compound & symmetry & case & functional & theoretical energy band gap [eV] & experiment \\
\hline
Cr$_4$Al & - & (110)-oriented slab, ~9 Å slab cut parallel to {310} of the cubic parent structure, with Mo occupying the outermost Cr sites & hybrid DFT (HSE06) & 0.00 & - \\
Nb4W5 & I4/mmm & (100) surface, 19.2 Å film & DFT (r2SCAN) & 0.00 & - \\
TaNb2WMo4 & P2/m & - & hybrid DFT (HSE06) & 0.00 & - \\
Mg$_3$Sc$_4$Hf & No. 123 & - & hybrid DFT (HSE06) & 0.00 & - \\
NbFeP & Pnma & (010) surface, 5.3 Å film & DFT (LDA) & 0.00 & - \\
rock-salt YS & Fm-3m & (001) surface, 13.6 Å film & DFT (r2SCAN) & 0.00 & bulk YS (Fm-3m): band gap 0 eV (a metal, no gap) \\
Ba$_5$Sr$_2$ & No. 166 & - & hybrid DFT (HSE06) & 0.00 & - \\
TaNi$_6$Cu$_5$(001) slab & No. 10 & 12.2 Å thick film & HSEsol & 0.00 & - \\
BiGaTeO6 & P312 & (11-20) surface, 5.2 Å film & HSEsol+SOC & 3.69 & bulk BiGaTeO6 (P312): band gap 3.49 eV (298 K, UV-vis diffuse reflectance) \\
Hf$_2$CSb(11$\bar{2}$0) slab & No. 194 & 5.1 Å thick film & hybrid DFT (HSE06) & 0.00 & - \\
Fe$_2$Co$_2$Ni(100) slab & No. 107 & 6.1 Å thick film & hybrid DFT (HSE06) & 0.00 & - \\
BeGeSb$_2$(110) slab & No. 122 & 10.3 Å thick film & hybrid DFT (HSE06) & 0.47 & - \\